Simulation summary

compound  space group  system  theory  remark  result  lab value
Ge7Si  Pmm2  (100) biaxial strain, ε∥ = +3%, ε⊥ = 0  Tersoff (force field)  -  energy relative to the unstrained structure 22.82 meV/atom; direction-averaged in-plane stress σip (positive for tension) 5.124 GPa  -
GaInSe2  P-6m2  (0001) plane strained biaxially by -0.8%  r²SCAN+D3(BJ)  -  relative change in the (0001) interplanar spacing 0.393 %  -
SbAlPAs  Pmm2  -  PET-OMAD-S (machine-learned potential)  without LO-TO splitting  maximum zone-center phonon frequency (no LO-TO splitting) 334 cm^-1  -
Hf5Sr  P2/m  +2.25% strain along [010], no Poisson relaxation  DFT-LDA  -  DOS near EF (about ±0.2 eV) 1.262 states/eV per atom  -
Sn3SiO8  R-3  -  DFT (PBE)  doubtful  static dielectric constant 27.6  -
wurtzite AlSb  -  +1.5% shear deformation between [1-100] and [0001]  CHGNet 0.3.0 (machine-learned potential)  -  energy relative to the unstrained structure 0.059 meV/atom; shear stress component 0.042 GPa  -
Ti2CO2  I-4m2  uniaxially strained by +2% along [100]  r2SCAN meta-GGA  -  volume 12.8 A^3/atom  -
Nb2TaC3  Cm  -  r2SCAN meta-GGA  -  density 9.965 g/cm^3; mean distance to the closest neighbouring atom 2.234 Å; a-axis lattice constant 11.98 Å; b 3.108 Å; length of lattice vector c 7.590 Å; angle β between the conventional lattice vectors a and c 108.1 °  -
full-Heusler AlFe2Ta  Fm-3m  -  DFT (PBEsol)  -  ΔHf -0.50 eV atom⁻¹  -
SnMo3Se2Te6  Cm  -  rev-vdW-DF2  -  theoretical band gap 0.00 eV  -
Ge2PBr  -  sheet, +2.4% uniaxial strain along a shortest lattice vector  DFT-LDA  -  conduction band minimum below the vacuum level 4.91 eV  -
Sn2Ge2SeTe3  Cm  uniaxially strained by -0.75% along [001]  DFT (PBE)  doubtful: the gap is so narrow that the bands may be inverted  hole conductivity effective mass (directional harmonic mean) 0.291 mₑ  -
Sn3AgAu  C2  -  r²SCAN+rVV10  doubtful  DOS near EF (about ±0.2 eV) 0.407 states/eV per atom  -
NiPt3GeSi3  Pm  at 4 GPa  DFT (PBE)  -  a-axis lattice constant 5.549 Å; b 3.547 Å; length of lattice vector c 5.955 Å; density 11.35 g/cm^3; mean distance to the closest neighbouring atom 2.385 Å; shortest Ge–X distance (X in the first shell) 2.432 Å  -
BiOBr  -  sheet  HSE06 hybrid DFT  -  theoretical band gap 3.40 eV  -
Mo2GeSi3  Amm2  uniaxially strained by +0.8% along [100]  DFT (PBEsol)  -  DOS near EF (about ±0.2 eV) 0.096 states/eV per atom; energy relative to the unstrained structure 1.100 meV/atom; σ_uniaxial (tensile > 0) 3.315 GPa  -
AlBAs2  P3m1  -  PBE+D3(BJ)  -  volume 17.5 A^3/atom  -
Sn2CO6  C222  -  DFT (PBE)  -  theoretical minimum vertical band gap 1.687 eV  -
Ga3PAs2  I-4m2  keeping the In3PAs2 lattice  PET-OMAD-S (machine-learned potential)  -  elastic constant C44 33.61 GPa; Poisson's ratio (Voigt–Reuss–Hill average) 0.003; longitudinal acoustic velocity (polycrystalline average) 3.923 km/s; aggregate shear-wave velocity VS 2.769 km/s; Debye temperature from elastic constants 297.1 K  -
HgNa2O2  I4/mmm  (001) plane strained biaxially by +1.6%  DFT (PBE)  -  lowest q = 0 optical phonon frequency ν_opt (minus sign if imaginary) 105.5 cm^-1; relative permittivity εr (electronic contribution, averaged over directions) 3.547; long-wavelength index of refraction (isotropic average) 1.883  -
Cs2SnPbI6  P4/m  -  DFT (PBEsol)  -  theoretical band gap 0.73 eV  Cs2SnPbI6 (alloy, Pnma): band gap = 1.35 eV (film, optical absorption onset)
MnO  I-4m2  (001) plane strained biaxially by -0.75%  rigid-ion Morse (force field)  -  volume 13.9 A^3/atom  unstrained MnO (Fm-3m): volume = 10.99 Å³/atom (diffraction)
CSi2O6  C2  -  DFT (PBEsol)  -  volume 10.4 A^3/atom  -
VThB4  Cmmm  -  DFT (PBEsol)  -  bulk modulus K 225 GPa  -
CoNa3O3  I-43m  uniaxially strained by -0.75% along [001]  DFT (PBE)  -  theoretical band gap 0.69 eV  -
Pt7CoSi8  Pm  -  PET-OMat-S (machine-learned potential)  -  modulus of rigidity (Hill average) 62.37 GPa; E_VRH 167.4 GPa; Poisson's ratio (Voigt–Reuss–Hill average) 0.342; longitudinal acoustic velocity (polycrystalline average) 4.750 km/s; aggregate shear-wave velocity VS 2.326 km/s; Debye temperature from elastic constants 316.5 K  -
HgMnSSe  P3m1  -  DFT (PBE)  not the ground state  total magnetic moment per atom 1.24 μB/atom  -
Ti5S8  C2/m  (001) plane strained biaxially by +1.2%  GFN1-xTB (tight binding)  doubtful: it relaxed to a cell whose proportions differ from the given one's by over 8%  volume 18.0 A^3/atom  -
Cs3BrI2  P4/mmm  -  MACE-MPA-0 (machine-learned potential)  -  elastic constant C44 3.32 GPa  -
Ag2CoSnO4  C2/m  spins alternating (001) planes  DFT-LDA  -  maximum local spin moment 2.568 μ_B  -
Cd2Sn2Se3Te  P4/mmm  -  DFT-LDA  -  DOS near EF (about ±0.2 eV) 0.200 states/eV per atom; modulus of rigidity (Hill average) 30.54 GPa; E_VRH 78.91 GPa; elastic constant C11 139.5 GPa; elastic constant C12 27.95 GPa; elastic constant C13 24.75 GPa  -
TiZrO4  Pmn21  (001) plane strained biaxially by +1%  rigid-ion Morse (force field)  -  energy relative to the unstrained structure 1.434 meV/atom; direction-averaged in-plane stress σip (positive for tension) 1.182 GPa  -